{"compound": "ordered SiS0.5Se1.5", "space_group": "C2, #5", "method": "PBEsol", "cell volume per atom [Å^3/atom]": 24.5}
{"compound": "Sc2GeTiO7", "space_group": "Cm", "method": "r2SCAN", "mass density [g/cc]": 3.783, "average distance from each atom to its closest neighbor [Å]": 1.836, "cell parameter a [Å]": 6.476, "b [Å]": 8.810, "c-axis length [Å]": 5.066, "conventional unit-cell parameter β [degrees]": 101.8}
{"compound": "SrCaTi2O6", "space_group": "P4mm", "system": "on the lattice of SrPbTi2O6", "method": "PW91", "remark": "doubtful", "electron effective mass [m_0]": 0.65}
{"compound": "LuAu2In", "space_group": "Fm-3m", "method": "PET-OMAD-S (machine-learned potential)", "remark": "without LO-TO splitting", "maximum zone-center phonon frequency (no LO-TO splitting) [1/cm]": 112}
{"compound": "MoSi4C5", "space_group": "P3m1", "system": "+1.6% uniaxial strain along [11-20]", "method": "GFN1-xTB (tight binding)", "DOS near E_F (about ±0.2 eV) [states/eV per atom]": 0.301, "energy difference ΔE with respect to the unstrained lattice [meV atom⁻¹]": 2.419, "uniaxial stress (tension positive) [GPa]": 4.311}
{"compound": "AsSbSeTe2", "system": "freestanding sheet", "method": "LDA", "conduction band minimum below the vacuum level [eV]": 4.36}
{"compound": "elemental antimony", "space_group": "Pm-3m, #221", "system": "at 6 GPa", "method": "WC", "DOS near E_F (about ±0.2 eV) [states/eV per atom]": 0.456, "mean Fermi speed [10⁵ m/s]": 16.27}
{"compound": "RbYMo2O6", "space_group": "P4/mmm, #123", "method": "PBEsol", "remark": "doubtful: it includes the strain energy of another functional's geometry", "formation enthalpy [eV/atom]": -2.30}
{"compound": "niobium monophosphide", "space_group": "P-6m2, #187", "experimental value": "NbP (I41md): bulk modulus = 207 GPa (synchrotron XRD in a diamond anvil cell)", "method": "PET-OMAD-S (machine-learned potential)", "K_0 [GPa]": 176}
{"compound": "Ge3Si11", "space_group": "Imm2, #44", "system": "at 6 GPa", "method": "GFN1-xTB (tight binding)", "cell volume per atom [Å^3/atom]": 21.1}
{"compound": "CoRh2NiAl4", "space_group": "I4mm", "method": "r²SCAN+rVV10", "DOS near E_F (about ±0.2 eV) [states/eV per atom]": 0.422}
{"compound": "WGeSi", "space_group": "Cmmm, #65", "system": "+2.4% biaxial strain in the (001) plane, other dimensions held", "method": "PBEsol", "DOS near E_F (about ±0.2 eV) [states/eV per atom]": 0.240}